{"formula": "In7NSb6", "sg": "R3m, #160", "xc": "GAM", "density of states N(E) averaged over approximately E_F ± 0.4 eV [states/eV per atom]": 0.143}
{"formula": "Sn4N2TeSe", "sg": "P-6m2, #187", "xc": "DFT-HSE06", "computed E_gap [eV]": 0.00}
{"formula": "GaAl6NAs6", "sg": "Cm", "xc": "r2SCAN+D3(BJ)", "remark": "doubtful: it includes the strain energy of another functional's geometry", "E_f [eV atom⁻¹]": -0.60}
{"formula": "LiTaF6 (lithium hexafluorotantalate)", "sg": "P42/mcm, #132", "xc": "PET-MAD-S 1.6 (machine-learned potential)", "E_f [eV atom⁻¹]": -3.44}
{"formula": "NiO", "sg": "P3m1", "xc": "PBEsol+DMFT", "maximum PM-phase persistent d-shell moment [μ_B]": 1.894, "largest instantaneous d-shell moment m_inst [μ_B]": 1.925}
{"formula": "Nb2TiVO8", "sg": "Cmmm", "xc": "DFT-PBEsol", "magnetic moment [μB/atom]": 0.21}
{"formula": "Ir6InAl", "sg": "P4/mmm", "xc": "DFT-r2SCAN", "crystal density [g/cm3]": 18.22, "mean distance to the closest neighbouring atom [Å]": 2.707, "cell length a [Å]": 3.896, "lattice parameter c [Å]": 7.778, "average nearest-neighbor distance at the 12-coordinate Ir site [Å]": 2.754}
{"formula": "V5Co", "sg": "Cmmm, #65", "xc": "DFT-HSE06", "density of states N(E) averaged over approximately E_F ± 0.2 eV [states/eV per atom]": 0.554}
{"formula": "HfZrC2", "sg": "P-6m2", "xc": "DFT-r2SCAN", "volume [Å³ per atom]": 12.8}
{"formula": "NbMo3", "sg": "Immm, #71", "xc": "DFT (LDA)", "density of states N(E) averaged over approximately E_F ± 0.2 eV [states/eV per atom]": 0.519, "⟨v_F⟩ [10⁵ m/s]": 7.490}
{"formula": "Sr5Mn5O13", "sg": "P4/m", "xc": "PET-OMat-S (machine-learned potential)", "remark": "not the ground state", "volume [Å³ per atom]": 12.9, "expt.": "volume = 12.29 Å³/atom (293 K, diffraction)"}
{"formula": "CsLiHgF6", "sg": "P-31c, #163", "xc": "DFT-PBEsol", "volume [Å³ per atom]": 18.5}
{"formula": "Lu2S3", "sg": "Pnma", "case": "+1% uniaxial strain along [001]", "xc": "DFT-r2SCAN", "harmonic mean of the directional hole effective masses [m_0]": 0.530, "strain energy per atom [meV per atom]": 0.428, "σ_uniaxial (tensile > 0) [GPa]": 0.832}
{"formula": "K2BaSiSe4", "sg": "I-42m, #121", "xc": "DFT-HSE06", "volume [Å³ per atom]": 34.0}
{"formula": "NbW5Mo2", "sg": "P42/mmc, #131", "xc": "DFT-PBEsol", "volume [Å³ per atom]": 15.8}
{"formula": "CoPt2Cu3", "sg": "Pmmm, #47", "case": "+1% equibiaxial strain in (001)", "xc": "DFT-HSE06", "magnetic moment [μB/atom]": 0.44}
{"formula": "CuInSi2O6", "sg": "R3, #146", "xc": "GW (G₀W₀@r2SCAN)", "computed min. direct gap [eV]": 2.350}
{"formula": "Hf5TiRh8In2", "sg": "P2/m, #10", "case": "+1.2% equibiaxial strain in (100)", "xc": "HISS", "computed E_gap [eV]": 0.00}
{"formula": "C4Cl3CoO4Si", "sg": "R3, #146", "case": "ε = +1.5% along [11-20], all other strain components zero", "xc": "HSE06+D3", "computed E_gap [eV]": 5.43}
{"formula": "CdSnTe2", "sg": "P4/mmm", "case": "on the lattice of PbSnTe2", "xc": "GAM", "Debye temperature from elastic constants [K]": 150.2}
{"formula": "Cr2Nb2C3", "sg": "C2/m, #12", "xc": "MACE-MPA-0 (machine-learned potential)", "volume [Å³ per atom]": 10.9}
{"formula": "Sc2RuIr", "sg": "Fm-3m, #225", "xc": "MACE-MPA-0 (machine-learned potential)", "volume [Å³ per atom]": 16.6}
{"formula": "W4S7Te", "sg": "P3m1, #156", "xc": "rVV10", "c33 [GPa]": 57.49, "c44 [GPa]": 14.44, "polycrystalline Poisson's ratio ν (Hill average)": 0.231}
{"formula": "HfTiPt3Ni3", "sg": "Fmmm", "case": "at 1.5 GPa", "xc": "DFT-PBEsol", "density of states N(E) averaged over approximately E_F ± 0.4 eV [states/eV per atom]": 0.505}
{"formula": "Cr5AlSi4", "sg": "P4/mmm, #123", "xc": "DFT-PBEsol", "E_f [eV atom⁻¹]": -0.11}
{"formula": "Hg4SnS3Te2", "sg": "R3m, #160", "xc": "r2SCAN+rVV10", "E_f [eV atom⁻¹]": -0.15}
{"formula": "C2H5N7O4", "sg": "P21/c, #14", "case": "P = 0.5 GPa", "xc": "DD-PBE0", "computed min. direct gap [eV]": 4.649}
{"formula": "NbSiC2", "sg": "R3m", "xc": "r2SCAN+rVV10", "density of states N(E) averaged over approximately E_F ± 0.2 eV [states/eV per atom]": 0.494, "⟨v_F⟩ [10⁵ m/s]": 3.245}
{"formula": "C10H18Br2N4S2Sn", "sg": "P-1, #2", "case": "uniaxial [010] strain of -2.4%", "xc": "vdW-DF2", "remark": "doubtful: the cells may differ in a second way, such as a distortion that only some of them made, so their differences needn't come from the stated change", "harmonic mean of the directional hole effective masses [m_0]": 3.896}
{"formula": "W2RuCo2Si4", "sg": "P3m1, #156", "xc": "DFT-HSE06", "volume [Å³ per atom]": 14.2}
{"formula": "Sb4SSe3Te2", "sg": "R3m", "case": "-3% biaxial strain in the (0001) plane, other dimensions held", "xc": "r2SCAN+rVV10", "computed min. direct gap [eV]": 0.465}
{"formula": "Sn2SeTe", "case": "sheet, biaxial strain ε_∥ = +1%", "xc": "GW (G₀W₀@r2SCAN)", "computed E_gap [eV]": 1.80}